Rb2SrCaAs2 [P-4m2] / DFT-r2SCAN / cell length a: 5.303 Å / unit-cell parameter c: 7.986 Å / density ρ: 3.316 g/cc / average nearest-neighbor distance ⟨dNN⟩: 3.189 Å / As–neighbour distance averaged over the 4 closest atoms: 3.050 Å
AuRhS2 [P2/c] / DFT-PBEsol / Rh–neighbour distance averaged over the 6 closest atoms: 2.353 Å
In2SeS [Pmn21], 2 + 2 superlattice / DFT-r2SCAN / density ρ: 5.377 g/cc / average nearest-neighbor distance ⟨dNN⟩: 2.578 Å / cell length a: 4.048 Å / b lattice parameter: 9.580 Å / unit-cell parameter c: 10.85 Å / S–neighbour distance averaged over the 3 closest atoms: 2.561 Å
Fe6SiGe [Pm-3], (1+1) SL / DFT-PBEsol / DOS within ~0.4 eV of EF: 0.795 states/eV per atom / near-EF spin polarization: -3.52 % / max. atomic spin moment ms: 2.161 μ_B / E_MAE (easy axis > 0): 0.000 meV/atom / K_MCA (> 0 for an easy axis): 0.000 MJ/m³ / orbital contribution to the magnetic moment of the most magnetic element: 0.047 μ_B
CoNi [P4/mmm], 3 + 3 superlattice / TM / DOS within ~0.4 eV of EF: 1.094 states/eV per atom / near-EF spin polarization: -70.01 % / max. atomic spin moment ms: 1.738 μ_B; vs experiment: CoNi (Fm-3m): ordered moment 1.8 μB (for Co, neutron diffraction)
NiAl2 [Fm-3m] / SCAN (remark: doubtful: it includes the strain energy of another functional's geometry) / ΔHf: -0.52 eV per atom
Y4AlGaSn4 [Pmmm], 1 + 1 superlattice / MS0 / DOS within ~0.4 eV of EF: 0.457 states/eV per atom
ZrVCN [Pmma] / SevenNet-0 (machine-learned potential) / mean atomic volume: 10.8 Å3/atom
MgY3C [Pm-3m] / r2SCAN+D3(BJ)-ATM / mean atomic volume: 24.6 Å3/atom
Ta2NiIrP2 [Pmn21], (2+2) SL / DFT-PBEsol / mean atomic volume: 13.5 Å3/atom
tetragonal germanium arsenide / DFT-r2SCAN / theoretical band-gap energy: 0.00 eV; vs experiment: GeAs (monoclinic layered, C2/m): band gap 0.8 eV (single crystal, 77 K, scanning tunnelling spectroscopy)
AgRuRh2Co2 [Pmm2], (1+1) SL / DFT-PBEsol / density ρ: 11.20 g/cc / average nearest-neighbor distance ⟨dNN⟩: 2.545 Å / cell length a: 2.655 Å / b lattice parameter: 3.677 Å / unit-cell parameter c: 8.086 Å / Ru–neighbour distance averaged over the 12 closest atoms: 2.696 Å